[HSE06] (110)-oriented intermetallic Au2Al surface (Fm-3m), thickness t = 4.2 Å: calculated band gap = 0.0 eV [observed: bulk Au2Al (phase not stated): band gap 0 eV (metallic, no gap)]
[HSE03+SOC] CaTaN2 (calcium tantalum nitride) (R-3m), (10-10) slab, thickness t = 4.5 Å: calculated band gap = 0.0 eV
[HISS] NiPtO3 (R-3) (remark: not the ground state): calculated band gap = 4.2 eV
[HSE06] PtAl4Si (R-3m), (10-10) surface, 3.7 Å film: calculated band gap = 0.0 eV
[HSE06] (100)-oriented intermetallic V7Rh surface (I4/mmm), thickness t = 6.3 Å: calculated band gap = 0.0 eV
[r2SCAN] intermetallic Sc3Rh2Cu (P2/m): calculated band gap = 0.0 eV
[HSE06+D3] HfPt2S6 (hafnium platinum sulfide) (R-3): calculated band gap = 2.3 eV
[LDA] (100)-oriented CdHg4Se3Te2 surface (Imm2), thickness t = 6.7 Å: calculated band gap = 0.7 eV
[HISS] Nb2RuTe4 (C2/m): calculated band gap = 0.0 eV
[PBEsol] MgHfAs2 (magnesium hafnium arsenide) (R-3m), (10-10) slab, thickness t = 4.4 Å: calculated band gap = 0.0 eV
[HSE06] NaH3ZnO3 (P42bc), (100) surface, 10.7 Å film: calculated band gap = 4.4 eV
[r2SCAN+D3(BJ)] AgAt (F-43m), (110) surface, 11.7 Å film (remark: doubtful: the cells may differ in a second way, such as a distortion that only some of them made, so their differences needn't come from the stated change): calculated band gap = 1.2 eV
[PBEsol] Sc5Pt4Ga (P4/mmm), (110) surface, 4.6 Å film: calculated band gap = 0.0 eV
[HSE06] tungsten dioxide (WO2) (Fm-3m), (111) slab, thickness t = 14.1 Å: calculated band gap = 0.0 eV
[HSE06+D3] RhPoBr (C2/m), sheet, 3 layers: calculated band gap = 1.6 eV
[HSE12] SbSeCl (P3m1), sheet, 2 layers: calculated band gap = 1.3 eV
[optB86b-vdW] intermetallic MgTiAu4 (P4/mmm): calculated band gap = 0.0 eV
[vdW-DF-cx] MgZr3N4 (magnesium zirconium nitride) (I4/mmm): calculated band gap = 0.0 eV
[vdW-DF3-opt2] KNa2VO4 (potassium sodium vanadium oxide), slab model of the (100) surface, roughly 14 angstroms thick, using the ordered phase's crystallographic axes, outermost oxygen atoms replaced by sulfur: calculated band gap = 2.0 eV
[HSE03] Mg4IrCu (P4/mmm): calculated band gap = 0.0 eV
[r2SCAN] intermetallic BaAg2Bi2 (P4/nmm): calculated band gap = 0.0 eV
[PBEsol] SnGeSi4N8 (Pm): calculated band gap = 2.7 eV
[r2SCAN+rVV10] Zr2TiNbN4 (zirconium titanium niobium nitride) (P-6m2), (11-20) slab, thickness t = 7.6 Å: calculated band gap = 0.0 eV
[evGW0@r2SCAN] AlB3N2P2 (Cm), nanosheet, 1L: calculated band gap = 3.7 eV
[HSE06] PbSnSe2 (P4/nmm), (100) surface, 6.5 Å film: calculated band gap = 0.6 eV
[MS-PBEl] RbClF (I4/mmm), (001) surface, 9.2 Å film: calculated band gap = 3.9 eV
[r2SCAN] (110)-oriented intermetallic HfTa5Mo4 surface (P4/mmm), thickness t = 6.8 Å: calculated band gap = 0.0 eV
[PBEsol] ScInMnSe3 (scandium indium manganese selenide) (Cmcm) (remark: not the ground state): calculated band gap = 0.0 eV
[HSE06] Ta4GaGeC2 (P-6m2), (11-20) surface, 4.7 Å film: calculated band gap = 0.0 eV
[HSE06] Au3InSb2 (gold indium antimonide) (I4/mmm), (110) slab, thickness t = 8.4 Å: calculated band gap = 0.0 eV
[HSE06] TiAs (P213), (001) surface, 5.0 Å film: calculated band gap = 0.0 eV [observed: bulk TiAs (P63/mmc): band gap 0 eV (metallic, no gap)]
[PBEsol] ZnHgSeTe (C2): calculated band gap = 0.0 eV